Computed values

- PbFCl-type SrFBr, +5.4% shear strain between [001] and [110]: GGA-PBEsol mean distance to the closest neighbouring atom 2.692 Å, shortest center-to-vertex distance in the F coordination polyhedron 2.473 Å, maximum first-shell F–neighbour separation r<sub>max</sub> 2.516 Å
- tetragonal NbZrPb<sub>2</sub>O<sub>6</sub> [P4/mmm, No. 123], at 4 GPa: GGA-PBEsol electronic density of states near the Fermi level (within about 0.2 eV) 0.424 states/eV per atom
- cubic perovskite PbCsBr<sub>3</sub>, -0.75% biaxial strain in the (001) plane: LDA reciprocal of the direction-averaged inverse hole effective mass 0.101 mₑ, strain energy per atom 1.063 meV atom⁻¹, mean in-plane stress σ<sub>∥</sub> (positive = tensile) -0.535 GPa [experiment: unstrained PbCsBr3 (Pnma): hole mass 0.26 m_e (angle-resolved photoelectron spectroscopy)]
- rhombohedral SnPbS<sub>2</sub> [R-3m, No. 166]: r²SCAN (remark: doubtful: so small a gap may close between the k-points) calculated bandgap energy 0.1 eV [experiment: SnPbS2 (Pnma): optical gap 1.05 eV]
- hexagonal GeS [P6<sub>3</sub>/mmc, No. 194]: LDA (remark: doubtful: it includes the strain energy of another functional's geometry) E − E(Pnma) 120.0 meV atom⁻¹
- tetragonal AlCoIrTi [P4mm, No. 99]: GGA-PBEsol a-axis length 3.005 Å, unit-cell edge length c 5.782 Å, ρ 10.37 g/cc, mean distance to the closest neighbouring atom 2.537 Å
- triclinic Al<sub>2</sub>GaInSc<sub>8</sub>N<sub>12</sub> [P-1, No. 2]: GGA-PBE lowest optical-branch frequency at the BZ center (negative for an imaginary mode) 117.1 cm-1
- ordered In<sub>0.5</sub>Ga<sub>0.5</sub>S, 2D sheet: HSE06@PBE calculated minimum vertical band gap 2.673 eV